At the WC level, TiAl3N4 [P-43m] shows a mean density of states in a window of roughly ±0.2 eV centred on E$_F$ of 0.460 states/eV per atom. According to DFT (PBEsol), BeZnS2 [R3m] (+1% biaxial strain in the (0001) plane) (remark: without LO-TO splitting) has a highest optical phonon frequency at Γ of 572 cm⁻¹. In experiments on unstrained Ti (P63/mmc), the volume is 17.66 Å³/atom (diffraction). At the r2SCAN meta-GGA level, alpha-Ti [P6$_3$/mmc, no. 194] (-0.8% biaxial strain in the (0001) plane) shows a cell volume per atom of 17.1 Å³ per atom. As measured, Ru (P63/mmc) has a Debye temperature of 600 K (0 K). At the AM05 level, Ru shows a Debye temperature derived from elastic moduli of 587.7 K.